AgAlO₂ (P6₃/mmc, No. 194), +2% biaxial strain in the (0001) plane, other dimensions held; LDA (VWN); calculated band gap 1.46 eV [experimental value: unstrained AgAlO2 (Pna21): band gap = 2.83 eV]
NO₂ (Im3̄, No. 204), at 2 GPa; HSE06+D3; calculated band gap 4.51 eV
B2 NiMn, +4.5% uniaxial strain along [001], other dimensions held; rMS-RPBEl; calculated band gap 0.00 eV [experimental value: unstrained NiMn (L1_0, P4/mmm): band gap = 0 eV (a metal, no gap)]
ScSnTe (P4/nmm), at 2 GPa; HSE06 hybrid DFT; calculated band gap 0.00 eV
HfMoGe (Pnma, No. 62); SOGGA; calculated band gap 0.00 eV
Nb₂PtPd (I4/mmm, No. 139); HSE06 hybrid DFT; calculated band gap 0.00 eV
MgGeP2 (P-4m2), -1% uniaxial strain along [100]; SCAN; calculated band gap 0.45 eV [experimental value: unstrained MgGeP2 (sphalerite, F-43m): band gap = 2.0 eV]
In3BAsSb3 (R3m); HSE06 hybrid DFT; calculated band gap 0.00 eV